formula	space group	case	theory	calculated bandgap [eV]	measured
Cu2GeSSe2	Cmc2_1	-	SCAN	0.22	-
RbLiTiF6	P312	-	HSE06	7.28	-
In3Al2P2As3	R3m	(0001) plane strained biaxially by +1%	B3LYP	1.17	-
SiGe7O16	P1	-	mBEEF	4.11	-
MgSnO3	Cmcm	-	DD-r2SCANH+SOC	5.09	MgSnO3 (phase not stated): optical gap 3.38 eV (film, direct allowed, spray-deposited from 1:1 Mg:Sn solution, annealed at 500 C, Tauc plot)
SrAl2O4	Pnma	keeping the CaAl2O4 lattice	HSE06	6.33	unstrained SrAl2O4 (P21): band gap 6.5 eV
AlBP2	R3m	P = 8 GPa	HSE06	1.05	-
MgLu2SnO6	R-3	-	r2SCAN+D3(BJ)	4.52	-
LuZnPO	R-3m	-2.4% uniaxial strain along [1-100]	r2SCAN	1.14	-
InLa2	I4/mmm	-	HSE06	0.00	-
SiH3Cl	Pmn2_1	-	HSE12s	6.70	-
Rb3ClBr2	P-3m1	keeping the Cs3ClBr2 lattice	DD-r2SCANH	7.46	-
LaGeNO2	Imma	-	mBJ	2.06	-
RbVCl6	F-43m	keeping the KVCl6 lattice	MS2	1.17	-
AlPt2Zn2Ga2	R-3m	-	LDA	0.00	-
MgHg3SeTe3	R3m	+1.6% biaxial strain in (0001), no Poisson relaxation	HSE06	0.19	-